At the r2SCAN level, WC-type zirconium monosulfide (biaxially strained by -2% in the (10-10) plane) shows a lattice parameter c of 3.393 Å, a D_calc of 5.853 g/cc, a mean nearest-neighbor separation of 2.611 Å, a shortest S nearest-neighbour distance of 2.611 Å, a d_max from S to its first coordination shell of 2.629 Å and an εzz (z normal to the (10-10) plane) of 1.719 %. Measurements on unstrained ZrS (P-6m2) find a = 3.446, c = 3.445 Å (powder).
At the PET-OMat-S+D3(BJ) (machine-learned potential) level, cubic IrZrSb (F-43m) shows an incompressibility of 158 GPa.